- YH2F (space group P4/mmm), at 1.5 GPa: DFT (PBE) volume 19.2 Å^3/atom
- Al3Sc2B3N8 (space group No. 6): DFT (PBEsol) volume 9.4 Å^3/atom
- CaF2-type CoSi2, external pressure of 6 GPa: PW91 volume 12.5 Å^3/atom; vs lab value: CoSi2 (Fm-3m) at ambient pressure: volume = 12.87 Å³/atom (diffraction)
- AlWTiC (space group No. 187), external pressure of 8 GPa: DFT (PBEsol) volume 12.7 Å^3/atom
- GaB3N2As2 (space group No. 156): GFN1-xTB (tight binding) volume 12.8 Å^3/atom
- VNbP2 (space group No. 44), (001) biaxial strain, ε = -1.5%: SevenNet-0 (machine-learned potential) volume 14.6 Å^3/atom
- SnHfZn2N4 (space group No. 7), external pressure of 16 GPa: PET-OMat-S (machine-learned potential) volume 12.6 Å^3/atom
- NbZrN2 (space group No. 74), +1% [100] uniaxial strain: r2SCAN meta-GGA volume 11.4 Å^3/atom
- Hf3N2O3 (space group No. 63), +2.25% [001] uniaxial strain: r2SCAN meta-GGA volume 14.0 Å^3/atom
- GaInPSb (space group No. 25): DFT-LDA volume 26.4 Å^3/atom
- tetragonal SrZrO3 (space group I4/mcm), +0.8% uniaxial strain along [001]: DFT (PBE) volume 14.3 Å^3/atom; vs lab value: unstrained SrZrO3 (Pnma): volume = 13.79 Å³/atom (diffraction)
- CuCa2B2O6 (space group No. 166), external pressure of 12 GPa: DFT (PBE) volume 10.0 Å^3/atom
- wurtzite GaAs (space group No. 186): PET-MAD-S 1.6+D3(BJ) (machine-learned potential) volume 22.5 Å^3/atom; vs lab value: GaAs (F-43m): volume = 22.59 Å³/atom (diffraction)
- VTi3C2N2 (space group No. 166), +0.8% [0001] uniaxial strain: DFT (PBE) volume 9.6 Å^3/atom
- Fe (space group No. 139): WC volume 10.4 Å^3/atom; vs lab value: Fe (Im-3m): volume = 11.78 Å³/atom (diffraction)
- TaCuS3 (space group No. 38): DFT-LDA volume 16.8 Å^3/atom; vs lab value: TaCuS3 (Pnma): volume = 19.80 Å³/atom (diffraction)
- PdAg (space group Pm): RPBE volume 17.1 Å^3/atom
- Ti2NbVO8 (space group Pmmm): DFT (PBEsol) volume 10.6 Å^3/atom
- hexagonal-diamond Ge: GFN1-xTB (tight binding) volume 24.3 Å^3/atom; vs lab value: Ge (Fd-3m): volume = 22.64 Å³/atom (298 K, diffraction)
- Pd3Pt4CoSi8 (space group No. 6), +2.4% [100] uniaxial strain: r2SCAN meta-GGA volume 14.6 Å^3/atom
- BeLiAgS2 (space group No. 119): DFT-LDA volume 14.4 Å^3/atom
- Ag2ZrBaSb4 (space group No. 99): DFT (PBEsol) volume 26.2 Å^3/atom
- CsCl-type LaAg: WC volume 26.5 Å^3/atom; vs lab value: volume = 26.58 Å³/atom (diffraction)
- face-centered cubic Nb: DFT-LDA volume 17.7 Å^3/atom; vs lab value: Nb (Im-3m): volume = 18.07 Å³/atom (diffraction)